Calculated properties

Calculations on Eu3 S4 (I-43d) with DFT-HSE06 yield a formation energy of -1.92 eV per atom.

Calculations on Cd1 Sb1 (Pbca) with DFT-HSE06 yield a formation energy of -0.10 eV per atom. Experiment gives Cd1 Sb1 (Pbca) a formation enthalpy of -14.4 kJ/mol (298 K).

With optB88-vdW, we obtain for I1 O7 Sb5 (P21/c) a formation energy of -1.34 eV per atom.

With DFT-PBE, we obtain for EuVO4 (I41/amd) a formation energy of -2.74 eV per atom.

Calculations on Cr2 N1 (P-31m) with optB88-vdW yield a formation energy of -0.50 eV per atom. In the lab, Cr2 N1 (P-31m) shows a formation enthalpy of -25.2 kcal/mol (hexagonal).

Calculations on Cu1 Dy1 Ge1 (P63mc) with PBE+D3 yield a formation energy of -0.72 eV per atom.

With r2SCAN+D3, we obtain for H3 Na1 O6 Se2 (P21/c) a formation energy of -1.10 eV per atom. Experiment gives it a formation enthalpy of -1316.6 kJ/mol (single crystal, 298.15 K, solution/reaction calorimetry).

With PET-OMat (a learned potential that was trained on PBE), at its own relaxed structure and not DFT's, we obtain for L12 FePt3 a formation energy of -0.21 eV per atom. In experiments on it, the formation enthalpy is -82.78 kJ/mol (high-temperature direct synthesis calorimetry).